Simulation summary

CAM-B3LYP run on tetragonal V₂MgO₄ [I4₁/amd, #141], under an applied pressure of 2.5 GPa finished: net moment = 0.0 μB per atom
TM run on orthorhombic Au₅Cr [Cmmm, #65] finished: net moment = 0.7 μB per atom
r2SCAN+rVV10 run on V4Rh4As3P [Pm] finished: net moment = 0.4 μB per atom
DFT-PBEsol run on tetragonal Ti₂Ca₂As₂OCl₂ [I4/mmm, #139], (001) in-plane biaxial strain of +1.5% finished: net moment = 0.0 μB per atom
DFT-PBEsol run on rhombohedral PrRbO₂ [R3̄m, #166] finished: net moment = 0.5 μB per atom
DFT-PBEsol run on PuRhAl [P-62m] (remark: not the ground state) finished: net moment = 1.7 μB per atom
DFT (LDA) run on cubic Al₂Ho [Fd3̄m, #227], uniaxial strain ε = +3.6% along [001] (remark: not the ground state; doubtful: the cells may differ in a second way, such as a distortion that only some of them made, so their differences needn't come from the stated change) finished: net moment = 1.2 μB per atom [experiment: unstrained Al2Ho (Fd-3m): saturation moment per atom 3.05 μB (single crystal, 2 K, magnetization)]
DFT-r2SCAN run on orthorhombic VNbMo₂Se₈ [Pmm2, #25] finished: net moment = 0.1 μB per atom
vdW-DF2 run on tetragonal PtCo₂W [I4/mmm, #139], under an applied pressure of 5 GPa finished: net moment = 0.0 μB per atom
DFT-HSE06 run on rhombohedral AlCr₃CoZnSe₈ [R3m, #160] (remark: not the ground state) finished: net moment = 0.9 μB per atom
DFT (LDA) run on tetragonal Co₄W₂Nb [I4mm, #107], at the lattice parameters of NbW₂Mo₄ finished: net moment = 0.9 μB per atom
DFT-PBEsol run on tetragonal CuAlCo₅ [I4mm, #107], ε_biax = +1.6% in the (001) plane, all other strains zero finished: net moment = 1.0 μB per atom
DFT-r2SCAN run on La2MnZnAs2S2 [P-4m2], +0.5% biaxial strain in the (100) plane finished: net moment = 0.0 μB per atom
vdW-DF-cx run on trigonal VWSTe₃ [P3m1, #156], at the lattice parameters of WMoSTe₃ finished: net moment = 0.1 μB per atom
DFT (LDA) run on tetragonal GaNiPdMn [I4̄m2, #119], (001) in-plane biaxial strain of +2% finished: net moment = 1.0 μB per atom
DFT-PBEsol run on orthorhombic Co₂Mo₃Fe₉ [Amm2, #38] finished: net moment = 1.4 μB per atom
r2SCAN+rVV10 run on orthorhombic WV₂TaTe₈ [Imm2, #44] finished: net moment = 0.2 μB per atom
DFT-r2SCAN run on monoclinic manganese carbonate [P2/c, #13], FM configuration finished: net moment = 1.0 μB per atom
DFT-r2SCAN run on orthorhombic Cu₂Fe₃Ni₃ [Cmmm, #65] finished: net moment = 1.4 μB per atom
vdW-DF-C09 run on monoclinic CrMgF₅ [C2/c, #15], at the lattice parameters of MnCrF₅ finished: net moment = 0.4 μB per atom
DFT-r2SCAN run on hexagonal V₅Ge₃ [P6₃/mcm, #193], uniaxial strain ε = +1% along [11̄00] (remark: doubtful) finished: net moment = 0.3 μB per atom
DFT (LDA) run on TiRhCoCu [F-43m] finished: net moment = 0.1 μB per atom
HSE12 run on Sr2RuFeS6 [C2/m] finished: net moment = 0.8 μB per atom
r2SCAN+D3(BJ) run on W2VSe4Te2 [P3m1], -2% biaxial strain in the (0001) plane finished: net moment = 0.1 μB per atom